Simulation summary

Within HSE06 hybrid DFT, Sr2MgSnO5 (space group Cmc21) is found to have a calculated E_gap of 3.8 eV.

SrLaPdAu (space group Amm2) was studied in r2SCAN meta-GGA, where its calculated E_gap equals 0.0 eV.

Within HSE06 hybrid DFT, MnInF5 (space group C2/c) is found to have a calculated E_gap of 3.7 eV.

Within HSE06 hybrid DFT, Rb2CdU3S8 (space group R3m) is found to have a calculated E_gap of 2.2 eV.

Within r2SCAN+rVV10, La4PN2Te2 (space group C2/m) is found to have a calculated E_gap of 0.4 eV.

Within r2SCAN+rVV10, CsGaSe3 (space group P21/c) is found to have a calculated E_gap of 2.1 eV. In experiments on it, the optical gap is 2.17 eV (at an unstated temperature, by diffuse reflectance, on a powder).

CuPSe2 (space group Pnma) was studied in HSE06 hybrid DFT, where its calculated E_gap equals 0.0 eV.

NaTlThCl6 (space group P-31c) was studied in r2SCAN+rVV10, where its calculated E_gap equals 4.3 eV.

Within HSE06 hybrid DFT, HfRuZn4 (space group F-43m) is found to have a calculated E_gap of 0.6 eV.

Within HSE06 hybrid DFT, KNaMoS4 (space group P21/m) is found to have a calculated E_gap of 2.1 eV.

K2Pt(CN)4Br2 (space group P21/c) was studied in HSE06 hybrid DFT, where its calculated E_gap equals 3.2 eV.

Mo3Rh5 (space group Cmmm) was studied in r2SCAN meta-GGA, where its calculated E_gap equals 0.0 eV.

LaScRuO6 (space group P312) was studied in r2SCAN meta-GGA, where its calculated E_gap equals 0.0 eV.

Within HSE06 hybrid DFT, Ba2MoO5 (space group P1) is found to have a calculated E_gap of 3.6 eV.

Within HSE06 hybrid DFT, Rb2Li2GeO4 (space group P-1) is found to have a calculated E_gap of 5.3 eV.

LaRhO3 (space group Imma) was studied in r2SCAN meta-GGA, where its calculated E_gap equals 0.7 eV. In the lab, LaRhO3 (Pnma) shows a band gap of 1.35 eV.

Within r2SCAN meta-GGA, Ti2Se3 (space group P21/m) is found to have a calculated E_gap of 0.0 eV.

Cs6ZnCl8 (space group R-3) was studied in HSE06 hybrid DFT, where its calculated E_gap equals 5.8 eV.

SbH2Cl6 (space group C2/c) was studied in HSE06 hybrid DFT, where its calculated E_gap equals 0.9 eV.

Zn4MnS5 (space group Cm) was studied in HSE06 hybrid DFT, where its calculated E_gap equals 3.3 eV.

Within HSE06 hybrid DFT, Ra2MoF8 (space group C2/m) is found to have a calculated E_gap of 2.3 eV.

Within HSE06 hybrid DFT, SrPdPuSe3 (space group Cmcm) is found to have a calculated E_gap of 0.0 eV.

Within r2SCAN meta-GGA, PaTcH5 (space group Immm) is found to have a calculated E_gap of 0.0 eV.

TlAgBiCl6 (space group C2) was studied in r2SCAN+rVV10, where its calculated E_gap equals 0.3 eV.

Rb2PaNpO6 (space group P4/mmm) was studied in HSE06 hybrid DFT, where its calculated E_gap equals 3.0 eV.

C13H11Cl2N (space group P-1) was studied in HSE06 hybrid DFT, where its calculated E_gap equals 3.8 eV.

Ba2CaNi3F12 (space group R-3m) was studied in HSE06 hybrid DFT, where its calculated E_gap equals 6.2 eV.

Within HSE06 hybrid DFT, Ca2CrO3(PO4) (space group Cm) is found to have a calculated E_gap of 2.3 eV.

Within HSE06 hybrid DFT, C7H6O2S5 (space group P21) is found to have a calculated E_gap of 2.8 eV.

Within HSE06 hybrid DFT, CsBa2Br5 (space group P21/c) is found to have a calculated E_gap of 5.6 eV.

Mg2Ag3Au4 (space group C2/m) was studied in r2SCAN meta-GGA, where its calculated E_gap equals 0.0 eV.

Within HSE06 hybrid DFT, La2WO6 (space group Pbca) is found to have a calculated E_gap of 4.4 eV.